geikielite (magnesium titanate)
functional: revTPSS
remark: without LO-TO splitting
highest Γ-point phonon frequency: 698 cm^-1
expt.: highest zone-centre phonon 714 cm⁻¹ (powder, 293 K, Raman spectroscopy)

olivine-type lithium nickel phosphate
functional: AM05
remark: without LO-TO splitting
highest Γ-point phonon frequency: 1084 cm^-1

potassium lead chloride [P2₁/c]
functional: PBEsol
remark: it relaxed far from the starting structure; without LO-TO splitting
highest Γ-point phonon frequency: 213 cm^-1

AlB2-type magnesium diboride
functional: BLYP
remark: without LO-TO splitting
highest Γ-point phonon frequency: 681 cm^-1